Calculated properties

1. tetragonal CsAgBr$_{3}$ (space group I4/mcm): r2SCAN calculated bandgap 0.00 eV
2. cubic CsKSe (space group F$\bar{4}$3m): r²SCAN+rVV10 calculated bandgap 2.12 eV
3. tetragonal RuMoBr$_{6}$ (space group P4$_{2}$/m): r²SCAN+rVV10 calculated bandgap 0.00 eV
4. trigonal LiSmS$_{2}$ (space group P$\bar{3}$m1): HSE06 (remark: 4f levels left out) calculated bandgap 2.55 eV
5. CuAu-type copper gallium sulfide: r²SCAN+rVV10 calculated bandgap 0.92 eV [measured: CuGaS2 (chalcopyrite, I-42d): band gap 2.48 eV (polycrystal, 300 K, direct, photoacoustic spectroscopy)]
6. CuMn2Se4 (space group Fd-3m): r2SCAN calculated bandgap 0.00 eV
7. Na3Nb(O2)4 (space group I-42m): HSE06 calculated bandgap 4.58 eV
8. orthorhombic K$_{2}$ZnO$_{2}$ (space group Ibam): HSE06 calculated bandgap 3.62 eV
9. orthorhombic LaAsTe (space group Pnma), start: r²SCAN: GW (G0W0 from r²SCAN) calculated bandgap 0.44 eV
10. orthorhombic InAl$_{2}$Sb$_{3}$ (space group Imm2): HSE06 calculated bandgap 1.58 eV
11. hexagonal UOs$_{2}$ (space group P6$_{3}$/mmc): r2SCAN calculated bandgap 0.00 eV
12. orthorhombic ZrTi$_{2}$N$_{3}$I$_{3}$ (space group Pmmn): HSE06 calculated bandgap 1.06 eV
13. cubic K$_{2}$TlScF$_{6}$ (space group F$\bar{4}$3m): DD-r²SCANH with spin-orbit coupling calculated bandgap 8.80 eV
14. Mg(OH)2·H2O (space group C2): r²SCAN+rVV10 calculated bandgap 4.27 eV
15. trigonal In$_{2}$Al$_{5}$P$_{7}$ (space group P3): DD-RSH-CAM with spin-orbit coupling calculated bandgap 2.75 eV
16. Ca2BeN2 (space group Ibam): DD-RSH-CAM calculated bandgap 3.26 eV
17. LiCu3HfS4 (space group R3m): HSE06 calculated bandgap 0.00 eV
18. monoclinic RbMn$_{3}$CrO$_{8}$ (space group Cm): HSE06 calculated bandgap 1.95 eV
19. trigonal sodium metaphosphate (space group P3$_{1}$): HSE06 calculated bandgap 6.90 eV
20. PbPtS (space group P213): HSE06+D3 calculated bandgap 0.52 eV
21. orthorhombic K$_{4}$Te$_{2}$(CO$_{3}$) (space group Pmmn): HSE06 calculated bandgap 1.90 eV
22. rhombohedral Ni$_{2}$BeSi$_{2}$P (space group R3m): r2SCAN calculated bandgap 0.00 eV
23. cubic NaCu$_{3}$ZrS$_{4}$ (space group P$\bar{4}$3m): HSE06 calculated bandgap 2.91 eV
24. SrP (space group P-62m): HSEsol calculated bandgap 1.11 eV
25. monoclinic gallium phosphate (space group C2): HSE06 calculated bandgap 6.64 eV [measured: GaPO4 (P3121): band gap 7.1 eV]
26. orthorhombic LiCrGeO$_{4}$ (space group Imma): r2SCAN calculated bandgap 2.66 eV
27. hexagonal niobium dioxide (space group P6$_{3}$/mmc): r2SCAN calculated bandgap 0.00 eV [measured: NbO2 (I41/a): band gap 0.88 eV]
28. orthorhombic Au$_{3}$SBr (space group Pmma): HSE06 calculated bandgap 2.05 eV
29. tetragonal Zn$_{3}$MoN$_{4}$ (space group I$\bar{4}$2m): r²SCANh calculated bandgap 2.69 eV
30. α-zirconium nitride iodide (space group Pmmn): HSE06 calculated bandgap 2.16 eV
31. PdNbS2 (space group P63/mmc): r2SCAN calculated bandgap 0.00 eV
32. Cs2Co2O5 (space group P-43m): r²SCAN+U calculated bandgap 1.29 eV